Simulation summary

| Formula | Space group | Case | Functional | Remark | Volume [Å³/atom] | measured |
|---|---|---|---|---|---|---|
| Na2MgSiTe4 | I-42m | - | HSE06 | - | 29.5 | - |
| zinc-blende PbTe | F-43m | - | TPSS | - | 49.5 | PbTe (Fm-3m): volume 33.36 Å³/atom (120 K, diffraction) |
| ZrTiSnS6 | P3m1 | +2% uniaxial strain along [11-20] | PET-OMAD-S+D3(BJ) (machine-learned potential) | - | 19.7 | - |
| LiSnBr3 | P21/m | - | r2SCAN+rVV10 | - | 30.3 | - |
| Ag3AsSe4 | P-43m | -1.6% biaxial strain in the (111) plane | r2SCAN | - | 25.8 | - |
| Sc2Co3Ir | R-3m | - | MACE-MPA-0 (machine-learned potential) | - | 14.5 | - |
| GaAl2N3 | I-4m2 | +1.6% uniaxial strain along [100] | PET-OMat-S (machine-learned potential) | - | 11.1 | - |
| Na2MgSbH | P4/mmm | - | PBEsol | - | 19.0 | - |
| SrMgPd2Ga | I-4m2 | - | r2SCAN | - | 20.9 | - |
| InGa2As3 | P6_3mc | - | PBEsol | - | 24.5 | - |
| Mg2Lu3In | P-3m1 | - | r2SCAN | - | 25.0 | - |
| Ta3Nb5Au2 | Amm2 | at 4 GPa | PBEsol | - | 17.0 | - |
| α-SnS | Pnma | +1.5% biaxial strain in the (001) plane | HSE06 | - | 25.6 | unstrained SnS (Pnma): volume 24.31 Å³/atom (diffraction) |
| NiPtH6 | R-3 | - | mBEEF | - | 7.9 | - |
| Cd5S2Se3 | R-3m | - | SevenNet-0 (machine-learned potential) | - | 22.6 | - |
| YZrSnC | P-3m1 | - | HSE06 | - | 19.9 | - |
| Mg3AlN3 | P4/mmm | - | HSE06 | - | 11.9 | - |
| CaPt3Al2 | P6/mmm | - | r2SCAN | - | 17.6 | - |
| B2 TiAl | Pm-3m | - | PET-OMAD-S (machine-learned potential) | - | 15.6 | - |
| Cu2InGaO4 | P2/m | - | PBEsol | - | 12.2 | - |
| Te2AsPCl2 | Pm | - | PBEsol+D3 | - | 25.0 | - |
| Mn2W | C2/m | - | HSE06 | doubtful | 16.1 | - |
| GaBNSb | P3m1 | +2.4% biaxial strain in the (0001) plane | LDA | - | 15.2 | - |
| ZnGeTe2 | P3m1 | - | LDA | - | 26.4 | - |